DFT results

When InAsAl2P4 (P3m1, trigonal) is calculated with PET-MAD-S 1.6 (machine-learned potential), the shear modulus (Hill average) is 27.67 GPa, the Young's modulus (Hill average) is 73.37 GPa, the elastic constant C11 is 109.2 GPa, the elastic constant C12 is 68.99 GPa, the elastic constant C13 is 39.40 GPa and the elastic constant C33 is 119.3 GPa.
When intermetallic MnFeCoNi5 (Pmm2, orthorhombic) is calculated with DFT-PBEsol, the longest distance from Fe to its first shell of neighbours is 2.480 Å.
We ran HSE06@PBE on K4ZnP2 (potassium zinc phosphide) (R-3m, rhombohedral) and found that its theoretical smallest direct gap is 1.618 eV.
When FeCoO3 (iron cobalt oxide) (R-3, rhombohedral) is calculated with DFT-r2SCAN, the density of states within about 0.2 eV of the Fermi level is 0.674 states/eV per atom, the spin polarisation near the Fermi level is 90.27 % and the largest spin moment on one atom is 3.770 μB.
When Sc4InGaN6 (Pm) is calculated with DFT-PBEsol, the density is 5.579 g/cm³, the mean distance to the nearest neighbour is 2.197 Å, the lattice constant a is 5.451 Å, the lattice constant b is 3.168 Å, the lattice constant c is 7.731 Å and the β of the conventional cell is 90.96 °.
We ran rev-vdW-DF2 on SnSeTe (P3m1) and found that its formation energy is -0.19 eV/atom.
When Pd3Zn3SnGe (palladium zinc tin germanide) (Pm, monoclinic) (+3.6% biaxial strain in the (001) plane) is calculated with PET-OMat-S (machine-learned potential), the volume is 16.5 Å³/atom.
When CaCeAl2O6 (calcium cerium aluminum oxide) (R32, rhombohedral) (at 2 GPa) is calculated with DFT-PBEsol, the lattice constant a is 5.264 Å, the lattice constant c is 12.72 Å, the density is 5.388 g/cm³, the mean distance to the nearest neighbour is 1.960 Å and the mean distance from the Al site to its 6 nearest neighbours is 1.889 Å.
We ran PET-OMat-S+D3(BJ) (machine-learned potential) on W3MoSe8 (tungsten molybdenum selenide) (Pmm2, orthorhombic) (+1.5% uniaxial strain along [010]) and found that its volume is 20.2 Å³/atom.
We ran HSE06@PBE on Al4P3Sb (Cm, monoclinic) (+2.4% shear strain between [010] and [001]) and found that its theoretical smallest direct gap is 1.379 eV.
We ran PET-OMat-S (machine-learned potential) on aluminum antimonide (P6_3/mmc, hexagonal) (at 0.5 GPa) and found that its volume is 23.6 Å³/atom. As measured, AlSb (F-43m) at ambient pressure has a volume of 28.86 Å³/atom (diffraction).
When In4Ga2P3As3 (Cm, monoclinic) (-1% uniaxial strain along [001]) is calculated with PET-OMat-S (machine-learned potential), the energy relative to the unstrained cell is 0.419 meV/atom and the uniaxial stress, positive in tension is -0.530 GPa.
When hafnium titanate (P-4m2, tetragonal) is calculated with DFT-PBE (remark: doubtful: it includes the strain energy of another functional's geometry), the formation energy is -3.08 eV/atom. In experiments on HfTiO4 (orthorhombic alpha-PbO2 type, disordered, Pbcn), the formation enthalpy is -3.513 eV/atom (powder, 298 K, oxide-melt solution calorimetry with tabulated oxide enthalpies).
We ran DFT-PBE on Mn3Co3C8 (manganese cobalt carbide) (R-3m, rhombohedral) and found that its density is 5.680 g/cm³, its mean distance to the nearest neighbour is 1.865 Å, its lattice constant a is 5.304 Å, its lattice constant c is 15.76 Å and its mean distance from the C site to its 4 nearest neighbours is 1.938 Å.
When InGaAlSb3 (indium gallium aluminum antimonide) (P1, triclinic) (Cm order with 71% unlike pairs) is calculated with PET-OMat-S (machine-learned potential), the volume is 32.1 Å³/atom.
We ran DFT-PBEsol on cubic BaSnO3 (Pm-3m) (-0.75% uniaxial strain along [110]) and found that its density is 7.231 g/cm³, its mean distance to the nearest neighbour is 2.225 Å, its shortest distance from O to its first shell of neighbours is 2.056 Å, its longest distance from O to its first shell of neighbours is 2.065 Å and its mean transverse strain is 0.179 %. Experiment gives unstrained BaSnO3 (cubic, Pm-3m) a density of 7.23 g/cm³ (calculated from lattice constant).
We ran PET-OMat-S (machine-learned potential) on Mn3Ni3Ge2 (manganese nickel germanide) (Amm2, orthorhombic) and found that its formation energy is -0.14 eV/atom.
We ran PET-OMat-S (machine-learned potential) on Ba2PCl (R-3m, rhombohedral) (-0.8% uniaxial strain along [11-20]) and found that its volume is 36.3 Å³/atom. As measured, unstrained Ba2PCl (R-3m) has a volume of 35.15 Å³/atom (diffraction).
When InAlO3 (indium aluminum oxide) (Cc, monoclinic) (+3% uniaxial strain along [010]) is calculated with HSE06@PBE, the theoretical smallest direct gap is 3.868 eV.
We ran DFT-PBE on TiNbCN (P-6m2, hexagonal) and found that its volume is 12.3 Å³/atom.
When CsPbI3 (Pm-3m) (on the lattice of CsPbBr3) is calculated with DFT-PBE, the bulk modulus is 34 GPa. When unstrained CsPbI3 (orthorhombic Pnma) is measured, the bulk modulus is 27.7 GPa (298 K, synchrotron XRD).
We ran DFT (LDA) on In2ClI (Amm2) (remark: without LO-TO splitting) and found that its highest zone-center phonon is 128 cm-1.
We ran PET-OMat-S (machine-learned potential) on intermetallic Fe4Co2PtNi (C2/m, monoclinic) (-2% biaxial strain in the (001) plane) and found that its energy relative to the unstrained cell is 10.84 meV/atom and its mean in-plane stress, positive in tension is -7.597 GPa.
We ran DFT-PBEsol on Pb2ZnO3 (lead zinc oxide) (C2/m, monoclinic) and found that its electron effective mass is 0.72 m_e.
When CsPbBr2Cl (P4/mmm, tetragonal) (+1% biaxial strain in the (110) plane) is calculated with DFT (LDA), the lowest optical phonon at the zone centre (negative if imaginary) is -40.72 cm⁻¹.
When Ba2ZrTaO6 (barium zirconium tantalum oxide) (P4/mmm, tetragonal) is calculated with RPBE, the density of states within about 0.2 eV of the Fermi level is 0.200 states/eV per atom.
We ran DFT-PBE on SnSi2Ge3 (P3m1) (-0.8% biaxial strain in the (11-20) plane) and found that its lattice constant a is 4.067 Å, its lattice constant c is 20.16 Å, its density is 4.491 g/cm³, its mean distance to the nearest neighbour is 2.459 Å, its shortest distance from Sn to its first shell of neighbours is 2.574 Å and its longest distance from Sn to its first shell of neighbours is 2.664 Å.
When titania (Fd-3m, cubic) is calculated with DFT-r2SCAN (remark: doubtful: it includes the strain energy of another functional's geometry), the energy relative to the P3121 structure is -2.65 meV/atom.
When β-InGaO3 (-1.6% biaxial strain in the (001) plane) is calculated with DFT-PBEsol, the lattice constant a is 12.79 Å, the lattice constant b is 3.181 Å, the lattice constant c is 6.091 Å, the density is 6.364 g/cm³, the mean distance to the nearest neighbour is 1.898 Å and the shortest distance from O to its first shell of neighbours is 1.828 Å.
When tetragonal BTO is calculated with DFT-PBEsol, the density is 6.045 g/cm³, the mean distance to the nearest neighbour is 2.089 Å, the lattice constant a is 3.968 Å and the mean distance from the Ba site to its 8 nearest neighbours is 2.798 Å. Experiment gives it a density of 6000 kg/m³ (tetragonal) and a = 4, c = 4.03 Å (tetragonal perovskite (E2_1)).
We ran GFN1-xTB (tight binding) on tin (Imma, orthorhombic) (-3% biaxial strain in the (001) plane) (remark: doubtful) and found that its energy relative to the unstrained cell is 36.40 meV/atom and its mean in-plane stress, positive in tension is -9.146 GPa.
When LaNdCuO4 (lanthanum neodymium copper oxide) (I4mm, tetragonal) (-0.8% uniaxial strain along [110]) is calculated with DFT-PBE, the lattice constant a is 3.971 Å, the lattice constant c is 12.32 Å, the density is 7.017 g/cm³, the mean distance to the nearest neighbour is 2.188 Å, the shortest distance from Cu to its first shell of neighbours is 1.986 Å and the longest distance from Cu to its first shell of neighbours is 1.986 Å.